First-principles data

r2SCAN+rVV10 run on Ba3Ge2P4 (space group P21/c, monoclinic) finished: net magnetization = 0.00 μB/atom
G₀W₀@PBEsol run on Pt2AuZn (space group P4/mmm, tetragonal), start: PBEsol finished: PBEsol+G0W0 quasiparticle lifetime of electrons 2 eV above the Fermi level = 10.2 fs, electron IMFP at 2 eV from PBEsol-based G0W0 = 11.0 nm, hole lifetime at 2 eV (G0W0 on PBEsol) = 3.7 fs, inelastic mean free path λh for holes at 2 eV from one-shot GW with a PBEsol starting point = 1.3 nm, electron IMFP at 5 eV from PBEsol-based G0W0 = 3.2 nm
DFT (r2SCAN) run on Ca2BeN2 (space group P21/c, monoclinic), (001) facet finished: specific surface energy = 0.82 J/m²
DFT (r2SCAN) run on CuAlSiO4 (space group R3c, rhombohedral) finished: bulk modulus B = 63 GPa
B3LYP run on tetragonal copper(I) sulfide finished: calculated direct band gap = 1.75 eV, calculated density = 5.49 g/cc, energy above the convex hull of competing phases = 82 meV atom⁻¹; vs experiment: density 5.93 g/cm³ (tetragonal, quenched high-pressure form, specific gravity); Cu2S (γ): smallest direct gap 1.7 eV (film, 300 K, transmission and reflection)
AMSET without the carriers' screening of phonons (r2SCAN's bands fitted to HSE06's, with spin-orbit coupling) run on K3As (space group P63/mmc) finished: polar optical phonon (POP) fraction of intrinsic electron scattering at 600 K = 99 %, n-type power factor anisotropy at 600 K (AMSET, best-axis peak over worst-axis value at the same doping) = 1.3, AMSET-calculated best-axis power factor (PF) at 600 K, maximized over electron concentration = 3.1 μW/(cm K²), AMSET n-type conductivity at 600 K for n = 10¹⁹ cm⁻³ = 69 S/cm, electron mobility at n = 10¹⁹ cm⁻³ and 600 K (AMSET) = 43 cm² V⁻¹ s⁻¹
DFT (r2SCAN) run on Pd2BiTe (space group P-6m2, hexagonal) finished: calculated density = 10.27 g/cc, energy above the convex hull of competing phases = -1 meV atom⁻¹, crystal binding energy relative to isolated atoms = 3.53 eV atom⁻¹, density of states at the Fermi energy = 0.47 per eV per atom
DFT (r2SCAN) run on ordered Sc0.25Ga0.75N (space group Cm, monoclinic) finished: low-frequency dielectric constant = 11.0
DFT (r2SCAN) run on Y3In2Ga3O12 (space group Ia-3d, cubic) finished: formation energy per atom = -2.74 eV atom⁻¹
hybrid DFT (HSE06) run on Zn3In2O6 (space group P1, triclinic) finished: net magnetization = 0.00 μB/atom
r2SCANh run on barium calcium niobate (space group P-3m1, trigonal) (remark: without LO-TO splitting) finished: maximum zone-center phonon frequency (no LO-TO splitting) = 833 cm⁻¹; vs experiment: highest zone-centre phonon 820.5 cm⁻¹ (powder, 295 K, Raman)
DFT (r2SCAN) run on B2 cobalt aluminide, (211) facet finished: specific surface energy = 2.72 J/m²
hybrid DFT (HSE06) run on ordered Sn0.5Ge0.5O2 (space group P2/c, monoclinic) finished: calculated direct band gap = 3.62 eV
r2SCAN+U+rVV10 run on Ba2CuScO4 (space group P4/mmm, tetragonal) finished: net magnetization = 0.00 μB/atom
hybrid DFT (HSE06) run on Y2GaP (space group Cmcm, orthorhombic) finished: phonon mean free path at 50% cumulative lattice thermal conductivity at 300 K (BTE, HSE06) = 31.0 nm, 4ph share of heat-carrying phonon scattering at T = 300 K in HSE06 = 7.8 %
DFT (r2SCAN) run on MgCr2V2S8 (space group Imm2, orthorhombic), (110) facet finished: specific surface energy = 0.31 J/m²